DFT results

Experimentally, IrO2 (P42/mnm) has a formation enthalpy of -243 kJ/mol, or -0.838 eV/atom (298 K, Barin thermochemical tables). According to r2SCAN+rVV10, tetragonal IrO2 (iridium(IV) oxide) in P42/mnm has a heat of formation of -1.0 eV atom⁻¹.
According to PBE, tetragonal Y3As2 in P4/mbm has a heat of formation of -1.2 eV atom⁻¹.
According to r2SCAN, hexagonal TiRhGe in P-62m has a heat of formation of -0.8 eV atom⁻¹.
Experimentally, MnTiO3 (R-3) has a formation enthalpy of -1355.6 kJ/mol (298 K). At the r2SCAN+U+rVV10 level, manganese metatitanate-II shows a heat of formation of -2.8 eV atom⁻¹.